DFT results

When an atomically thin sheet of molybdenum ditelluride is calculated with WC, the calculated band gap is 1.15 eV. When TaW6 (space group Fmmm) is calculated with EAM (force field), the bulk modulus B is 290 GPa. We ran optB88-vdW on Ge3Hf3N8 (space group Pm) (remark: doubtful) and found that its harmonic mean of the directional hole effective masses is 1.417 m_0. We ran PET-OMat-S (machine-learned potential) on BaMg2Bi2 (space group P-3m1) (+2.4% uniaxial strain along [0001]) (remark: without LO-TO splitting) and found that its highest-frequency Γ mode without LO–TO splitting is 212 cm⁻¹. We ran GGA-PBEsol on Lu3Mn3Ga2Si (space group P-6) (-3% biaxial strain in the (0001) plane) and found that its magnetic moment per atom is 0.82 μ_B/atom. We ran MACE-MPA-0 (machine-learned potential) on Cu2GeO2 (space group C2/c) and found that its average volume per atom is 13.3 Å3/atom. We ran GLLB-SC on an atomically thin sheet of VReSe4 and found that its electron band mass is 0.57 m_0. We ran r2SCAN+rVV10 on an atomically thin sheet of ordered GeSe0.5Te0.5 (-2% uniaxial strain in its plane, at right angles to a shortest lattice vector) and found that its harmonic mean of the directional hole effective masses is 0.125 m_0, its energy difference ΔE with respect to the unstrained lattice is 1.282 meV per atom and its uniaxial stress as force per unit width (positive for tension) is -0.848 N/m. When orthorhombic germanium monosulfide (space group Pnma) is calculated with rev-vdW-DF2, the average volume per atom is 20.9 Å3/atom. Experimentally, it has a volume of 20.48 Å³/atom (diffraction). We ran SevenNet-0 (machine-learned potential) on orthorhombic LaScO3 (space group Pnma) and found that its relative total energy (P3m1 phase taken as zero) is -201.0 meV per atom. We ran GGA-PBEsol on AlIn3Sb2P2 (space group Cmm2) (at 3 GPa) and found that its average volume per atom is 27.0 Å3/atom. We ran GLLB-SC on ordered MoS0.25Se1.25Te0.5 (space group P3m1) (P3m1 order with 4% unlike pairs) and found that its calculated minimum direct band gap is 0.726 eV. When GeSi2N4 (space group P21/m) (-0.8% biaxial strain in the (001) plane) is calculated with GGA-PBE, the longest N–neighbour distance in the first coordination sphere is 1.859 angstrom and the out-of-plane strain ε⊥ for the (001) orientation is 0.572 %. We ran SCAN on a sheet of Hf2TiS5Se (on the lattice of Hf2ZrS5Se) and found that its CBM depth below vacuum is 5.61 eV. We ran PET-MAD-S 1.6 (machine-learned potential) on MgCu4S5 (space group I-4) and found that its Voigt–Reuss–Hill shear modulus is 16.85 GPa, its aggregate Young's modulus Y (VRH) is 47.37 GPa, its elastic stiffness constant C11 is 101.5 GPa, its elastic stiffness constant C12 is 70.64 GPa, its elastic stiffness constant C13 is 76.71 GPa and its elastic stiffness constant C33 is 98.23 GPa. When GeZr2O6 (space group C222) is calculated with MACE-MPA-0 (machine-learned potential), the average volume per atom is 23.1 Å3/atom. When HfVO4 (space group Pc) (+1.5% biaxial strain in the (010) plane, other dimensions held) is calculated with SevenNet-0 (machine-learned potential), the energy difference ΔE with respect to the unstrained lattice is 5.997 meV per atom and the ⟨σ∥⟩ (tension positive) is 5.626 GPa. When ordered BaZr0.5Ti0.5O3 (space group Pmm2) is calculated with GGA-PBE, the longest O–neighbour distance in the first coordination sphere is 2.141 angstrom. We ran AM05 on TaNb3AsP3 (space group Pmm2) (+1.5% uniaxial strain along [100]) and found that its calculated band gap is 0.00 eV. We ran GGA-PBE on Ta7TiC8 (space group Pmmm) (+0.8% biaxial strain in the (001) plane) and found that its average volume per atom is 11.2 Å3/atom. When HfO2 (space group Pca21) is calculated with HSEsol, the calculated band gap is 6.01 eV. Measurements on HfO2 (monoclinic, P21/c) find a band gap of 5.8 eV. When δ-tungsten mononitride (space group P-6m2) (at 4 GPa) is calculated with GGA-PBEsol, the average volume per atom is 10.0 Å3/atom. In experiments on WN (P-6m2) at ambient pressure, the volume is 10.23 Å³/atom (diffraction). When NbSi2C3 (space group P3m1) (-2.4% biaxial strain in the (11-20) plane) is calculated with GGA-PBE, the average volume per atom is 11.4 Å3/atom. We ran GGA-PBE on K5AgSe3 (space group P-62m) (remark: doubtful: it includes the strain energy of another functional's geometry) and found that its E_form is -0.85 eV per atom.